Calculated properties

Calculations on trigonal B3PAsSb in P3m1 with DFT-r2SCAN yield a cell parameter a of 3.442 Å, a unit-cell parameter c of 8.459 Å, a crystallographic density Dx of 4.976 g/cm3, a nearest-neighbor distance averaged over all atoms of 2.048 Å, a shortest Sb–X distance (X in the first shell) of 2.171 Å and a maximum distance from Sb to its first-shell neighbors of 2.282 Å.
With DFT-HSE06, we obtain for calcite CaCO3 a cell parameter a of 5.017 Å, a unit-cell parameter c of 17.13 Å, a crystallographic density Dx of 2.671 g/cm3, a nearest-neighbor distance averaged over all atoms of 1.503 Å and an average distance d_avg from Ca to the 6 nearest atoms of 2.373 Å. Experimentally, it has a = 4.989, c = 17.044 Å (calcite, powder, 300 K, energy-dispersive XRD) and a density of 2.71 g/cm³ (trigonal (marble)).
With DFT-PBEsol, we obtain for Hg2ZnSe3 in P3m1 a cell parameter a of 4.210 Å, a unit-cell parameter c of 10.39 Å, a crystallographic density Dx of 7.323 g/cm3, a nearest-neighbor distance averaged over all atoms of 2.546 Å, a shortest Hg–X distance (X in the first shell) of 2.622 Å and a maximum distance from Hg to its first-shell neighbors of 2.637 Å.
Calculations on rhombohedral Cd2SeTe in R3m with DFT-r2SCAN yield a cell parameter a of 4.489 Å, a unit-cell parameter c of 43.95 Å, a crystallographic density Dx of 5.605 g/cm3 and a nearest-neighbor distance averaged over all atoms of 2.717 Å.
Calculations on tetragonal BiSeO in I4/mmm (-1% uniaxial strain along [001]) with DFT-PBEsol yield a cell parameter a of 3.984 Å, a unit-cell parameter c of 15.23 Å, a crystallographic density Dx of 8.354 g/cm3, a nearest-neighbor distance averaged over all atoms of 2.353 Å, a shortest Se–X distance (X in the first shell) of 2.350 Å and a maximum distance from Se to its first-shell neighbors of 2.350 Å.
Calculations on Cd2Ge2AsP3 in C2 with DFT-HSE06 yield a cell parameter a of 12.37 Å, a b-axis lattice constant of 5.797 Å, a unit-cell parameter c of 5.837 Å, a crystallographic density Dx of 4.821 g/cm3, a nearest-neighbor distance averaged over all atoms of 2.406 Å and a β (conventional cell) of 117.7 deg.
With DFT-HSE06, we obtain for B3 LiCl a cell parameter a of 5.481 Å, a crystallographic density Dx of 1.710 g/cm3 and a nearest-neighbor distance averaged over all atoms of 2.373 Å. In experiments on LiCl (rock-salt, Fm-3m), the density is 2.068 g/cm³ (298 K).
Calculations on trigonal Al3GaAsSb3 in P3m1 (+2.4% uniaxial strain along [0001]) with DFT-r2SCAN yield a cell parameter a of 4.254 Å, a unit-cell parameter c of 14.41 Å, a crystallographic density Dx of 4.343 g/cm3, a nearest-neighbor distance averaged over all atoms of 2.606 Å, a shortest Al–X distance (X in the first shell) of 2.509 Å and a maximum distance from Al to its first-shell neighbors of 2.716 Å.
Calculations on monoclinic YCaTeSe in Cm with DFT-r2SCAN yield a cell parameter a of 7.339 Å, a b-axis lattice constant of 4.234 Å, a unit-cell parameter c of 7.503 Å, a crystallographic density Dx of 5.058 g/cm3, a nearest-neighbor distance averaged over all atoms of 2.968 Å and an average distance d_avg from Ca to the 6 nearest atoms of 3.041 Å.
With DFT-r2SCAN, we obtain for rhombohedral Ti2CO in R3m a cell parameter a of 2.975 Å, a unit-cell parameter c of 15.72 Å, a crystallographic density Dx of 5.117 g/cm3 and a nearest-neighbor distance averaged over all atoms of 2.109 Å.
With DFT-PBEsol, we obtain for rhombohedral SmKSe2 in R-3m (at 0.5 GPa) a cell parameter a of 4.251 Å, a unit-cell parameter c of 22.33 Å, a crystallographic density Dx of 4.952 g/cm3, a nearest-neighbor distance averaged over all atoms of 2.996 Å, a shortest Sm–X distance (X in the first shell) of 2.903 Å and a maximum distance from Sm to its first-shell neighbors of 2.903 Å.
With DFT-r2SCAN, we obtain for hexagonal SrBa2Cl6 in P-62m a cell parameter a of 8.041 Å, a unit-cell parameter c of 4.486 Å, a crystallographic density Dx of 3.801 g/cm3 and a nearest-neighbor distance averaged over all atoms of 3.109 Å.